LaSeCl [Pmmn] by DD-RSH-CAM → calculated electronic band gap 3.8 eV
ordered Ga₀.₅Al₀.₅P₀.₅Sb₀.₅ [Pmm2], (010) in-plane biaxial strain of +2% by MS2 → calculated electronic band gap 0.3 eV
hexagonal TiB₂ by AM05 → calculated electronic band gap 0.0 eV; vs measured: band gap = 0 eV (a metal, no gap)
CaIn2Cl4 [C2/m] by DD-RSH-CAM → calculated electronic band gap 4.7 eV
Nb₃Hf₂TiC₃ [R3] by DFT (PBEsol) → calculated electronic band gap 0.0 eV
MgBeGe2P4 [I-4], -3.6% biaxial strain in the (001) plane by HSE06 hybrid DFT → calculated electronic band gap 1.7 eV
GaZn₂LiO₄ [I-42m] by HSE06 hybrid DFT → calculated electronic band gap 3.6 eV
ordered Mg₀.₇₅Hg₀.₂₅Te [P-43m], at 2 gigapascals by RS-DDH+SOC → calculated electronic band gap 2.0 eV
ordered Sr₀.₅Ca₀.₅F₂ [P4/mmm] by GW (G0W0@r2SCAN) → calculated electronic band gap 10.4 eV
ordered Sn₀.₂Si₀.₄Ge₀.₄ [Cm] by HSE06 hybrid DFT → calculated electronic band gap 0.8 eV
CaO, +0.8% [110] uniaxial strain by TPSSh → calculated electronic band gap 4.7 eV; vs measured: unstrained CaO (Fm-3m): optical gap = 6.9 eV (at an unstated temperature)
Ga₂MgSe₄ [R-3m], fixed MgAl₂Se₄ cell by r2SCAN+rVV10 → calculated electronic band gap 0.8 eV; vs measured: unstrained Ga2MgSe4 (R-3m): band gap = 2.2 eV (290 K, optical absorption)